InAl3N4 [Cm], uniaxial strain ε = +1.5% along [010] by mBJ (remark: doubtful) → harmonic mean of the directional hole effective masses 1.716 mₑ
Cd2SeS [P-4m2], uniaxial strain ε = +2% along [100] by PBEsol → harmonic mean of the directional hole effective masses 0.195 mₑ, E(ε) − E(0) 1.404 meV atom⁻¹, σ_uniaxial (tensile > 0) 0.922 GPa
Cd2PH [P-6m2], at 6 GPa by r2SCAN → atomic volume 19.2 A^3/atom
ScLaSi2O7 [C2] by MACE-MPA-0 (machine-learned potential) → bulk modulus 133 GPa
Zn2CdCaO4 [Amm2], (010) plane strained biaxially by +3%, remaining dimensions unchanged by PBEsol → conduction-band effective mass 0.19 mₑ
rutile VO2 [P42/mnm], sheared by +2.25% between the [001] and [110] axes by LDA (VWN) → magnetic moment per atom 0.32 Bohr magnetons per atom
SnCaO3 [Amm2] by LDA → formation energy per atom -2.43 eV per atom
BiTh2O2I [P4mm] by PBEsol → density of electronic states g(E) within roughly 0.2 eV on either side of the Fermi level 0.085 states/eV per atom, Voigt–Reuss–Hill shear modulus 48.43 GPa, Young's modulus (Voigt–Reuss–Hill average) 117.8 GPa, C11 146.0 GPa, C12 58.35 GPa, C13 49.14 GPa
HgMgHF3 [Cmcm] by PBEsol → harmonic mean of the directional hole effective masses 2.006 mₑ
TiCu [P-6m2], at 4.5 GPa by r2SCAN → lattice parameter a 2.653 Å, c 4.492 Å, density 6.755 g/cm^3, nearest-neighbor distance averaged over all atoms 2.653 Å, shortest Ti–X distance (X in the first shell) 2.653 Å, distance from Ti to its farthest first-shell neighbor 2.719 Å [experimental value: TiCu (amorphous) at ambient pressure: density 6.25 g/cm³]
SnGe [P63/mmc] by LAK (remark: doubtful) → density of electronic states g(E) within roughly 0.2 eV on either side of the Fermi level 0.427 states/eV per atom
rock-salt LaP [Fm-3m] by WC (remark: doubtful) → density of electronic states g(E) within roughly 0.2 eV on either side of the Fermi level 0.115 states/eV per atom
PtIn2 [I4/mcm], on the lattice of PtTl2 by PBE → nearest-neighbor distance averaged over all atoms 2.934 Å, average of the 15 shortest interatomic distances from the In site 3.424 Å
Rh7Mn16V6 [Fm-3m] by PBE → largest on-site spin moment 3.100 μB
Sr2HfMnO6 [P4/mmm], -3% uniaxial strain along [001] by PBE (remark: not the ground state) → avg. transverse strain εT 0.642 %
Nb2NiBa3O9 [P-3m1] by PBE+U → magnetic moment per atom 0.13 Bohr magnetons per atom [experimental value: saturation moment per atom 0.1467 μB (polycrystal, in a saturating field, 1.4 K, high-field DC magnetization)]
C [Fd-3m] by rev-vdW-DF2 → Voigt–Reuss–Hill shear modulus 519.6 GPa, Young's modulus (Voigt–Reuss–Hill average) 1111 GPa, C11 1048 GPa, C12 120.3 GPa, C44 560.6 GPa [experimental value: shear modulus 535.1 GPa (single crystal, 0 K), Young's modulus 1180 GPa (diamond, polycrystal, CVD), C11 1076 GPa (diamond, single crystal, 298 K, adiabatic), C12 125.2 GPa (cubic, 298 K), C44 577.4 GPa (diamond, single crystal, Brillouin scattering)]
NbZrSi2 [Pmmm], under 10 GPa pressure by WC → calculated energy gap 0.00 eV
Cr2NbTa3N6 [Pm], FM ordering by r2SCAN → density of electronic states g(E) within roughly 0.4 eV on either side of the Fermi level 0.370 states/eV per atom, spin polarization around the Fermi energy 59.86 %, largest on-site spin moment 1.957 μB
MgTe [P63/mmc] by HSE06@PBE → calculated energy gap 1.31 eV [experimental value: MgTe (phase not stated): band gap 3.49 eV]
TiSr2GeO6 [Fm-3m] by PBEsol → density 5.706 g/cm^3, nearest-neighbor distance averaged over all atoms 2.068 Å, lattice parameter a 7.697 Å, average of the 6 shortest interatomic distances from the Ti site 1.950 Å
LiC [Immm], -1.2% biaxial strain parallel to (001) by PBEsol → static εr 6.0
Mn2HgO4 [Fddd] by PBE+U → formation energy per atom -1.61 eV per atom
SbTaP2I2 [P-6m2], under 2 GPa pressure by LDA → density of electronic states g(E) within roughly 0.2 eV on either side of the Fermi level 0.403 states/eV per atom